Calculated properties

r²SCAN run on Ni2GeSi in P21/m finished: volume = 12.6 Å³ per atom
PET-OMAD-S+D3(BJ) (machine-learned potential) run on trigonal In₃AlTeSe₃ in P3m1, #156 finished: volume = 27.8 Å³ per atom
WC run on tetragonal ordered InSb₀.₅As₀.₅ in P4̄m2, #115 finished: volume = 31.9 Å³ per atom
rigid-ion Morse (force field) run on baddeleyite (ZrO₂) finished: volume = 11.8 Å³ per atom [experiment: volume 11.88 Å³/atom (diffraction)]
PBEsol run on orthorhombic GaAl₃Sb₂As₂ in Amm2, #38 finished: volume = 25.9 Å³ per atom
MACE-MPA-0+D3(BJ) (machine-learned potential) run on HfZrTi2O8 in Pm finished: volume = 18.2 Å³ per atom
PET-MAD-S 1.6+D3(BJ) (machine-learned potential) run on orthorhombic ordered Mg₀.₇₅Zn₀.₂₅F₂ in Immm, #71 finished: volume = 10.9 Å³ per atom
AM05 run on monoclinic Na₄SiGeO₆ in Cm, #8 finished: volume = 13.7 Å³ per atom
LDA run on rhombohedral SbAsI₆ in R3, #146 finished: volume = 37.0 Å³ per atom
r²SCAN run on BaTiS2O in P4/mmm finished: volume = 19.3 Å³ per atom
PET-OMat-S+D3(BJ) (machine-learned potential) run on HfSSe in P3m1 finished: volume = 22.9 Å³ per atom
SevenNet-l3i5 (machine-learned potential) run on tetragonal Bi₂O₂Te in I4/mmm, #139 finished: volume = 20.8 Å³ per atom
SevenNet-0 (machine-learned potential) run on HfZrS2O2 in Cmmm finished: volume = 17.3 Å³ per atom
LDA run on monoclinic ZrTiSn₂S₈ in P2, #3 finished: volume = 20.6 Å³ per atom
LDA run on r-BN in R3m finished: volume = 8.4 Å³ per atom [experiment: BN (F-43m): volume 5.91 Å³/atom (diffraction)]
r²SCAN run on ferroelectric LiTaO₃ in R3c, #161 finished: volume = 10.5 Å³ per atom [experiment: volume 10.56 Å³/atom (diffraction)]
PBE+D3(BJ) run on monoclinic AsSbSTe₂ in C2/m, #12 finished: volume = 26.9 Å³ per atom
MACE-MPA-0+D3(BJ) (machine-learned potential) run on monoclinic HfSi₂N₄ in Pm, #6 finished: volume = 12.1 Å³ per atom
MACE-MPA-0 (machine-learned potential) run on tetragonal Mn₃Zn₂Al in P4/mmm, #123 finished: volume = 13.5 Å³ per atom
SevenNet-l3i5 (machine-learned potential) run on tetragonal In₃P₂As in I4̄m2, #119 finished: volume = 27.5 Å³ per atom
r²SCAN run on monoclinic In₈AlGaSb₁₀ in Cm, #8 finished: volume = 33.9 Å³ per atom
PBEsol run on tetragonal Ir₄Pt in I4/m, #87 finished: volume = 14.3 Å³ per atom
PBE run on eta-AuSn₄ in Ccce, #68 finished: volume = 26.1 Å³ per atom [experiment: AuSn4 (Aea2): volume 24.84 Å³/atom (diffraction)]
PET-OMat-S (machine-learned potential) run on monoclinic ordered Ga₀.₇₅Al₀.₂₅As in Cm, #8 finished: volume = 23.7 Å³ per atom